Calculated properties

Sr$_2$NiAuAl$_4$ (Amm2, #38), biaxially strained by -1% in the (001) plane
functional: PBEsol
V/N: 21 Å³ per atom

V$_3$Re$_4$Si (Pmmm, #47)
functional: MACE-MPA-0 (machine-learned potential)
V/N: 14 Å³ per atom

NpNi$_2$ (R-3m, #166), under uniaxial strain of +1% in the [0001] direction
functional: PET-OMat-S (machine-learned potential)
V/N: 14 Å³ per atom
experimental value: unstrained NpNi2 (Fd-3m): volume = 14.90 Å³/atom (diffraction)

NbAs (niobium arsenide) (I4$_1$md, #109)
functional: r2SCAN
V/N: 18 Å³ per atom
experimental value: volume = 17.39 Å³/atom (diffraction)

Cd$_2$BiPO$_6$ (Cmc2$_1$, #36)
functional: SevenNet-0+D3(BJ) (machine-learned potential)
V/N: 14 Å³ per atom

MnPtPdCu (F-43m, #216)
functional: r2SCAN
remark: not the ground state
V/N: 14 Å³ per atom

MgCdSn$_2$Sb$_4$ (I-4, #82)
functional: r2SCAN
V/N: 35 Å³ per atom

Ni3Cu (Pmm2)
functional: PBEsol
V/N: 11 Å³ per atom

Li$_2$AlGaSSe$_3$ (P1, #1)
functional: HSE06
V/N: 22 Å³ per atom

Hf$_5$TaAg$_2$ (P-4m2, #115), under uniaxial strain of +1.2% in the [001] direction
functional: PET-MAD-S 1.6 (machine-learned potential)
V/N: 20 Å³ per atom

NbW$_4$Mo$_5$ (P4/mmm, #123)
functional: r²SCAN-L
V/N: 16 Å³ per atom

Ir$_7$Ni (Fm-3m, #225)
functional: r2SCAN
V/N: 14 Å³ per atom

C$_{26}$H$_{10}$F$_2$N$_4$S$_2$ (P-1, #2), P = 2 GPa
functional: r²SCAN+D3(BJ)
remark: doubtful: the cell isn't fully relaxed
V/N: 10 Å³ per atom
experimental value: C26H10F2N4S2 (P-1) at ambient pressure: volume = 11.63 Å³/atom (298 K, diffraction)

BiO$_2$ (bismuth tetroxide) (C2/c, #15)
functional: MACE-MPA-0 (machine-learned potential)
V/N: 16 Å³ per atom
experimental value: volume = 13.98 Å³/atom (diffraction)

YLuH2O2S2 (Pm), +2.4% biaxial strain in the (001) plane
functional: PBEsol
V/N: 15 Å³ per atom

Ta$_2$MnPd$_9$ (I4/mmm, #139), under uniaxial strain of -1.2% in the [100] direction
functional: MACE-MPA-0 (machine-learned potential)
remark: not the ground state
V/N: 15 Å³ per atom

Nb$_6$MoOs (Pmmm, #47)
functional: MACE-MPA-0 (machine-learned potential)
V/N: 17 Å³ per atom

CHF3 (P63), at 8 GPa
functional: r²SCAN+rVV10
V/N: 8 Å³ per atom

InGa2Al2P5 (Imm2)
functional: HSE06
V/N: 21 Å³ per atom

ZrNb$_3$Mo$_3$Al (R3, #146)
functional: r2SCAN
V/N: 17 Å³ per atom

Tm3PbC (Pm-3m)
functional: r2SCAN
V/N: 23 Å³ per atom

CCl3F3Si (C2/m)
functional: r²SCAN+D3(BJ)
V/N: 21 Å³ per atom
experimental value: volume = 21.24 Å³/atom (diffraction)

RbPbCl$_3$ (rubidium lead trichloride) (R-3c, #167)
functional: PET-OMat-S (machine-learned potential)
V/N: 35 Å³ per atom

Zr$_8$Ru$_3$Zn (P4/mmm, #123)
functional: BEEF-vdW
V/N: 20 Å³ per atom